Task: estimate the PBEsol result for rhombohedral Ag2ScNaCl6 (space group #146) (at a pressure of 6 GPa).
Answer: cell volume per atom 20.4 Å^3/atom

Experiment gives SiS2 (I-42d) at ambient pressure a volume of 21.34 Å³/atom (diffraction).
Q: What does LDA give for CdI2-type silicon disulfide (at a pressure of 4 GPa)?
A: The cell volume per atom is 16.0 Å^3/atom.

Task: estimate the r²SCAN+rVV10 result for monoclinic Al4CuNi (space group #12).
Answer: cell volume per atom 13.6 Å^3/atom

Q: What does HSE06 give for monoclinic TiTaSi4 (space group #13) (-1.5% biaxial strain parallel to (100))?
A: The cell volume per atom is 13.8 Å^3/atom.

Q: What does PET-OMat-S (machine-learned potential) give for monoclinic Zn2CaS3 (space group #12)?
A: The cell volume per atom is 19.0 Å^3/atom.

Task: estimate the PBEsol result for tetragonal ScCaSb2 (space group #139) (+3.6% biaxial strain parallel to (001)).
Answer: cell volume per atom 28.3 Å^3/atom

Q: What does PBEsol give for monoclinic InAlB8P6Sb4 (space group #6) (-2% uniaxial deformation along [010])?
A: The cell volume per atom is 15.9 Å^3/atom.

Experimentally, Cr2B3 (Cmcm) has a volume of 8.10 Å³/atom (diffraction).
Task: estimate the PET-OMat-S (machine-learned potential) result for orthorhombic Cr2B3 (space group #63).
Answer: cell volume per atom 7.9 Å^3/atom

Task: estimate the MACE-MPA-0 (machine-learned potential) result for orthorhombic Ga2ZnEu (space group #63).
Answer: cell volume per atom 20.6 Å^3/atom

Task: estimate the r²SCAN+D3(BJ) result for triclinic C20H13Br2N (space group #2).
Answer: cell volume per atom 11.6 Å^3/atom

Q: What does PBEsol give for rhombohedral IrMg3O6 (space group #148)?
A: The cell volume per atom is 10.8 Å^3/atom.

Q: What does SCAN+rVV10 give for tetragonal SnRb2ClBr5 (space group #107)?
A: The cell volume per atom is 32.2 Å^3/atom.

Task: estimate the WC result for rhombohedral Pb3Zn2S3Se2 (space group #166).
Answer: cell volume per atom 22.4 Å^3/atom

Q: What does r²SCAN+rVV10 give for monoclinic Mo2W2Se3Te5 (space group #8) (at a pressure of 8 GPa)?
A: The cell volume per atom is 21.0 Å^3/atom.

Task: estimate the PBEsol result for tetragonal NbAg3O4 (space group #121).
Answer: cell volume per atom 15.8 Å^3/atom

Q: What does r2SCAN give for Pb2SnZnSe4 (space group P4/mmm)?
A: The cell volume per atom is 26.8 Å^3/atom.

Task: estimate the PET-OMAD-S (machine-learned potential) result for monoclinic ordered Sc0.75Al0.25N (space group #10) (-0.75% biaxial strain parallel to (100)).
Answer: cell volume per atom 10.4 Å^3/atom

Measurements on unstrained WC (P-6m2) find a volume of 10.38 Å³/atom (diffraction).
Q: What does HSE06 give for hexagonal WC (space group P-6m2) (+1.5% biaxial strain in the (11-20) plane)?
A: The cell volume per atom is 10.5 Å^3/atom.

Task: estimate the HSE06 result for CdZrN2 (space group I41/amd).
Answer: cell volume per atom 12.9 Å^3/atom

Task: estimate the r2SCAN result for orthorhombic Ir10VTa (space group #44) (+1.2% biaxial strain parallel to (001)).
Answer: cell volume per atom 14.6 Å^3/atom

As measured, KPF6 (Pa-3) has a volume of 14.32 Å³/atom (diffraction).
Q: What does PET-OMat-S+D3(BJ) (machine-learned potential) give for rhombohedral KPF6 (potassium hexafluorophosphate) (space group #148)?
A: The cell volume per atom is 13.4 Å^3/atom.

Task: estimate the PBEsol result for monoclinic ZnCaBaSe3 (space group #8).
Answer: cell volume per atom 27.4 Å^3/atom

Q: What does MACE-MPA-0 (machine-learned potential) give for orthorhombic Ni2MgO3 (space group #71)?
A: The cell volume per atom is 9.6 Å^3/atom.

Q: What does PBEsol give for monoclinic HgSn2BeSe4 (space group #10)?
A: The cell volume per atom is 22.4 Å^3/atom.

Task: estimate the rVV10 result for CSe2 (space group P42/mnm).
Answer: cell volume per atom 29.4 Å^3/atom

Task: estimate the PET-MAD-S 1.6 (machine-learned potential) result for Cs2MgSnS4 (space group I-42m).
Answer: cell volume per atom 30.1 Å^3/atom

Task: estimate the PET-MAD-S 1.6+D3(BJ) (machine-learned potential) result for trigonal TiZr2S4Se2 (space group #156).
Answer: cell volume per atom 22.4 Å^3/atom

Task: estimate the Stillinger-Weber (force field) result for monoclinic ordered CdS0.75Te0.25 (space group #6).
Answer: cell volume per atom 26.9 Å^3/atom

Task: estimate the PBEsol result for monoclinic ordered SnS0.2Se0.8 (space group #12).
Answer: cell volume per atom 25.8 Å^3/atom

Measurements on unstrained Ni3Nb (I4/mmm) find a volume of 12.14 Å³/atom (diffraction).
Q: What does r2SCAN give for γ''-Ni3Nb (space group #139) (-1.5% biaxial strain parallel to (001))?
A: The cell volume per atom is 11.9 Å^3/atom.

Q: What does vdW-DF-cx give for orthorhombic NaHCl2 (space group #58)?
A: The cell volume per atom is 20.9 Å^3/atom.

Task: estimate the mBEEF result for tetragonal AlNa2H5 (space group #123).
Answer: cell volume per atom 12.1 Å^3/atom